LDA run on Cu1 Mg1 P1 (space group P4/nmm, tetragonal) finished: bulk elastic modulus = 107 GPa
PBEsol run on Ca2LaS3 (space group P-3m1) finished: bulk elastic modulus = 69 GPa
PET-OMat-S (machine-learned potential) run on Ga1 V1 Zn2 (space group P4/mmm, tetragonal) finished: bulk elastic modulus = 113 GPa
PET-OMat-S (machine-learned potential) run on Co1 Ni1 Zn1 Zr1 (space group F-43m, cubic) finished: bulk elastic modulus = 142 GPa
PBEsol run on TaSiSb (space group P4/nmm) finished: bulk elastic modulus = 151 GPa
BEEF-vdW run on Ca2PtH4 (space group I4/mmm) finished: bulk elastic modulus = 47 GPa
PBEsol run on As2 B1 Ga1 In2 Sb2 (space group Pmm2, orthorhombic) finished: bulk elastic modulus = 59 GPa
PBEsol run on Hf1 Pt5 (space group Cmmm, orthorhombic) finished: bulk elastic modulus = 260 GPa
HSE12s run on Cr2 Sb2 Sr1 (space group P-3m1, trigonal) finished: bulk elastic modulus = 45 GPa
PBEsol run on Hf1 Ir1 Nb1 Ta1 (space group F-43m, cubic) finished: bulk elastic modulus = 219 GPa
PBEsol run on PdNiBr6 (space group R-3) (remark: not the ground state; doubtful) finished: bulk elastic modulus = 26 GPa
PET-OMat-S (machine-learned potential) run on Al2 In1 Pt9 (space group P-3m1, trigonal) finished: bulk elastic modulus = 202 GPa
PBEsol run on B2 YZn (space group Pm-3m, cubic), at 0.5 GPa finished: bulk elastic modulus = 68 GPa [expt.: YZn (Pm-3m) at ambient pressure: bulk modulus = 64.2 GPa (single crystal, from single-crystal elastic constants)]
LDA run on Pd1 Ta3 (space group Pm-3n, cubic) finished: bulk elastic modulus = 235 GPa
PET-OMat-S (machine-learned potential) run on NbRuSi2 (space group P4/nmm) finished: bulk elastic modulus = 157 GPa
PET-MAD-S 1.6 (machine-learned potential) run on Mo2 P1 Si1 (space group Pmn21, orthorhombic) finished: bulk elastic modulus = 199 GPa
PET-OMAD-S (machine-learned potential) run on Ca1 Si2 (space group P4332, cubic) finished: bulk elastic modulus = 65 GPa
MACE-MPA-0 (machine-learned potential) run on In1 O1 Y2 Zr1 (space group P4/mmm, tetragonal) finished: bulk elastic modulus = 83 GPa
LC-ωPBE run on Be1 Cd1 S4 Zn2 (space group P3m1, trigonal) finished: bulk elastic modulus = 84 GPa
HSEsol run on B1 Cu1 S4 Zn2 (space group I-4, tetragonal) finished: bulk elastic modulus = 100 GPa
HSE06 run on Zn2Si (space group Fm-3m) finished: bulk elastic modulus = 76 GPa
PBEsol run on La1 Si1 Zn1 (space group Imma, orthorhombic) finished: bulk elastic modulus = 82 GPa
PBEsol run on Ge3 Mo2 (space group I4/mmm, tetragonal) finished: bulk elastic modulus = 186 GPa
PET-OMat-S+D3(BJ) (machine-learned potential) run on Br2 Cl4 Cs2 Te1 (space group I4/mmm, tetragonal) finished: bulk elastic modulus = 12 GPa
HSE06 run on Ba2 O4 W1 (space group I4/mmm, tetragonal) finished: bulk elastic modulus = 139 GPa
MACE-MPA-0 (machine-learned potential) run on Al2 Mo3 Nb3 (space group Pmm2, orthorhombic) finished: bulk elastic modulus = 176 GPa
MACE-MPA-0 (machine-learned potential) run on Mg3 Pt2 Rh1 (space group P4/mmm, tetragonal) finished: bulk elastic modulus = 115 GPa
HSE06 run on Au2 In1 Pd1 (space group P4/mmm, tetragonal) finished: bulk elastic modulus = 137 GPa
LDA run on Ac1 Cs1 O2 (space group P63/mmc, hexagonal) finished: bulk elastic modulus = 70 GPa
SevenNet-0 (machine-learned potential) run on K1 Li1 Se1 (space group P-6m2, hexagonal) finished: bulk elastic modulus = 22 GPa
PBEsol run on B1 C1 Y1 Zn1 (space group P4/nmm, tetragonal) finished: bulk elastic modulus = 129 GPa
PBEsol run on Ag1 Ca2 Sb1 (space group Fm-3m, cubic) finished: bulk elastic modulus = 46 GPa